Calculated properties

monoclinic NaBaBO3 [C2/m, monoclinic] | HSE | calculated least direct gap 5.53 eV
orthorhombic CaTiO3 [Pnma] | r²SCAN | volume 11 Å³/atom; vs measured: volume 11.17 Å³/atom (298 K, diffraction)
monoclinic Ca3Al2As4 [C2/c, monoclinic] | r2SCAN+rVV10 | density 3.66 g/cm³ | energy above competing phases -23 meV/atom | cohesive energy 4.08 eV/atom; vs measured: density 3.71 g/cm³ (X-ray density, X-ray diffraction)
L12 Pt3Sn [Pm-3m] | r²SCAN | density 17.92 g/cm³ | energy above competing phases -48 meV/atom | cohesive energy 5.47 eV/atom | states at Fermi level 0.30 per eV per atom
Sc4CS4 [P-1] | r²SCAN | density 3.30 g/cm³ | energy above competing phases 5 meV/atom | cohesive energy 5.88 eV/atom | states at Fermi level 0.29 per eV per atom
orthorhombic MgSiO3 [Cmme, orthorhombic] | r²SCAN | formation energy -3.0 eV/atom; vs measured: MgSiO3 (enstatite, Pbca): formation enthalpy -1550 kJ/mol (298 K)
ZrNbCo4Sn2 [P4/mmm], (100) surface | r2SCAN+rVV10 | surface energy 2.1 J/m2
orthorhombic CaFe4Al6Si2 [Immm, orthorhombic], double counting: fixed, bands: pbesol, kelvin: 600 | PBEsol+DMFT at 600 K with a fixed double counting, paramagnetic | paramagnet's gap by DMFT 0.0 eV | mass enhancement by DMFT 2.46 | electronic heat capacity coefficient γ by DMFT, per formula unit 114.8 mJ/(mol K²) | paramagnet's largest lasting local moment along one axis by DMFT 0.92 μB | largest instantaneous local moment along one axis by DMFT 1.88 μB
orthorhombic KFe4N4 [Cmmm, orthorhombic] | r²SCAN | largest atomic moment 2.42 μB | magnetisation 0.00 T | size of the spin polarisation at Fermi level 0.00 % | lead of parallel spins over the best other order -146.4 meV per magnetic atom
ZrSnGe2 [P63/mmc] | r²SCAN | volume 24 Å³/atom
monoclinic Ga2SnO3 [P2/m, monoclinic] | r2SCAN+rVV10 | formation energy -1.6 eV/atom
Mn3Co2Ge5 [P3m1] | r²SCAN (remark: the magnetic order is undecided) | net magnetic moment 1.1 μB/atom